Simulation summary

* W₄NS in I4̄m2: PET-MAD-S 1.6 (machine-learned potential) formation energy from the elements 0.5 eV per atom
* LuAlHfO₅ (lutetium aluminum hafnium oxide) in Amm2, at a pressure of 6 GPa: MACE-MPA-0 (machine-learned potential) cell volume per atom 13 A^3/atom
* Sn₂GeSe₃ in P3̄m1, +3% shear deformation between [112̄0] and [0001]: DFT (r2SCAN) strain energy E_s 3.782 meV/atom, stress in shear 1.589 GPa
* Ti₃MoSi₄ (titanium molybdenum silicide) in Pm, ε_[010] = +2%, uniaxial: PET-MAD-S 1.6 (machine-learned potential) cell volume per atom 15 A^3/atom
* As, sheet: PBE+D3 ionization potential (IP) 4.1 eV
* BaCaF₂Cl₂ in R3̄m: DFT-PBE electron effective mass 1.00 mₑ
* InSbS3 in C2/m: PBE+D3(BJ) cell volume per atom 23 A^3/atom
* Mn-Ni-Al compound MnNiAl₂ in P4/mmm: DFT-PBE net magnetization 0.5 μ_B/atom; vs expt.: Ni0.5Mn0.5Al (alloy, Pm-3m): saturation moment per atom 0.385 μB (4 K, vibrating sample magnetometry)
* Ni-Al compound Ni₂Al in P3̄m1: DFT (r2SCAN) formation energy from the elements -0.5 eV per atom
* Al-Ni-Cu compound AlNiCu in P3m1: DFT-PBE density of states within about 0.2 eV of the Fermi energy 0.534 states/eV per atom
* LaGdV₂O₆ (lanthanum gadolinium vanadium oxide) in P4/mmm: PBEsol+U (remark: not the ground state; doubtful) net magnetization 0.9 μ_B/atom
* Na₄MgTe₂Cl₂ in I4/mmm, [110] axis strained by -2.25%, remaining dimensions unchanged: DFT-PBE (remark: without LO-TO splitting) maximum zone-center phonon frequency (no LO-TO splitting) 287 1/cm